According to SCAN0, the Se_S× defect (site 3 of 4) in SnSSe in P3m1 (36-atom host supercell) has a computed largest spacing between adjacent energy levels near the Fermi level of 2.089 eV and a computed E_LUMO − E_HOMO of 2.089 eV. When SnSSe (alloy, P-3m1) is measured, the band gap is 1.59 eV (nanostructure, diffuse reflectance).

According to hybrid DFT (HSE06), a neutral H vacancy in CaZnPH in R-3m (32-atom cell) (remark: doubtful) has a computed largest spacing between adjacent energy levels near the Fermi level of 0.574 eV.

At the CAM-B3LYP level, 4H-Ge shows a computed largest spacing between adjacent energy levels near the Fermi level of 3.041 eV and a computed E_LUMO − E_HOMO of 3.041 eV.

According to RS-DDH, the Ag_Na× defect in NaAgC2 in P4/mmm (32-atom host supercell) has a computed largest spacing between adjacent energy levels near the Fermi level of 2.347 eV and a computed E_LUMO − E_HOMO of 2.347 eV.

According to DFT (r2SCAN), the Pb_Bi defect in BaSrBiSbO6 in R3 (site fraction 1/4) has a computed largest spacing between adjacent energy levels near the Fermi level of 1.594 eV and a computed E_LUMO − E_HOMO of 0.000 eV.

At the DFT (LDA) level, the V_Cd× defect in ordered Mg0.5Cd0.5S0.5Te0.5 in Pmm2 (32-atom host supercell) (remark: doubtful) shows a computed largest spacing between adjacent energy levels near the Fermi level of 0.433 eV.

According to hybrid DFT (HSE06), Se substituting for O (site 1 of 2) in SiO2 in Ibam (8.33% Se) has a computed largest spacing between adjacent energy levels near the Fermi level of 5.256 eV and a computed E_LUMO − E_HOMO of 5.256 eV. Experiment gives undoped SiO2 (amorphous) a band gap of 8.8 eV (photoconductivity threshold taken as the gap).

According to HISS, alpha-MoO3 in Pnma has a computed largest spacing between adjacent energy levels near the Fermi level of 3.900 eV and a computed E_LUMO − E_HOMO of 3.900 eV. Experimentally, it has a band gap of 2.8 eV (powder, diffuse reflectance).

According to DFT (LDA), the Cd_Tl defect (6-fold site) in Tl2MoO4 in C2 (site fraction 1/8) has a computed largest spacing between adjacent energy levels near the Fermi level of 2.063 eV and a computed E_LUMO − E_HOMO of 0.000 eV.

At the hybrid DFT (HSE06) level, the N_S defect in ordered CdS0.25Se0.5Te0.25 in Amm2 (site fraction 1/4) shows a computed largest spacing between adjacent energy levels near the Fermi level of 0.792 eV and a computed E_LUMO − E_HOMO of 0.000 eV.

At the N12-SX level, Pb2Cd6S3Se5 in Cm shows a computed largest spacing between adjacent energy levels near the Fermi level of 0.916 eV and a computed E_LUMO − E_HOMO of 0.916 eV.

At the mBEEF level, Ag2CdSnSe4 in I-42m shows a computed largest spacing between adjacent energy levels near the Fermi level of 0.286 eV and a computed E_LUMO − E_HOMO of 0.286 eV.